First-principles data

Crystal; Symmetry; Theory; Remark; Total magnetic moment per atom [μB/atom]; expt.
NaCrTiO4; P21/m; DFT-LDA; -; 0.00; -
CoSn(BO₃)₂; R3̄; r2SCAN+U; the magnetic order is undecided; 0.30; saturation moment per atom = 0.213 μB (powder, in a saturating field, 1.8 K, saturation magnetization in fields up to 14 T)
SbNOF6; R3; r2SCAN meta-GGA; -; 0.00; -
ZnAlSbTe; Pmn2₁; r2SCAN+rVV10; -; 0.00; -
Bi₂O₃; Pnma; r2SCAN+D4; -; 0.00; -
K3TiCl2F4; I-4m2; r2SCAN+U; -; 0.00; -
Yb₃Si₅; P6̄2m; r2SCAN meta-GGA; -; 0.00; -
Li2ZnTiO4; C2221; r2SCAN meta-GGA; -; 0.00; -
BaPt2Al4Sn; P4mm; r2SCAN meta-GGA; -; 0.00; -
SrI₂; I4/m; r2SCAN+rVV10; -; 0.00; -
Li2AuSb; C2/c; HSEsol; -; 0.00; -
LiMnCrBr₆; R3; r2SCAN meta-GGA; -; 0.00; -
Fe3Ir; Pm-3m; r2SCAN meta-GGA; -; 2.50; -
CsTbCdTe₃; Cmcm; r2SCAN meta-GGA; 4f moments left out; 0.00; -
Sc2RuAl; P4/mmm; DFT (PBE); -; 0.00; -
HoWB₄; Cmmm; DFT (PBE); 4f moments left out; 0.00; -
Sr8Fe2Sb2S7; C2/m; r2SCAN+rVV10; -; 0.00; -
Sr₂ZrCl₈; P2₁/c; r2SCAN+rVV10; -; 0.00; -
Fe2O3; C2; r2SCAN+U; -; 0.50; Fe2O3 (maghemite (γ)): saturation moment per atom = 0.476 μB (0 K)
cubic perovskite CsMnCl₃; -; r2SCAN+U; -; 0.00; -
GdCoIr₂B₂; P6₂22; r2SCAN meta-GGA; the magnetic order is undecided; 1.04; -
CrNi₃B₄; Pmm2; r2SCAN meta-GGA; -; 0.00; -
LaIr₂SnSi; P4/nmm; DFT (PBE); -; 0.00; -
LuNbOs2; P4/mmm; r2SCAN meta-GGA; -; 0.00; -